First-principles data

In experiments on AuCu (P4/mmm), the volume is 14.39 Å³/atom (diffraction). We ran DFT (PBEsol) on AuCu (Pm-3m) and found that its volume is 14.2 A^3/atom.
When K2ThBr6 (P-31m) is calculated with rVV10, the volume is 38.9 A^3/atom.
When Cd2SiO4 (C2/m) is calculated with hybrid DFT (HSE06), the theoretical band gap is 2.44 eV.
We ran r²SCAN+rVV10 on HfMnAu4 (C2/m) (sheared by +4.5% between the [010] and [100] axes) and found that its net magnetization is 0.73 μB/atom.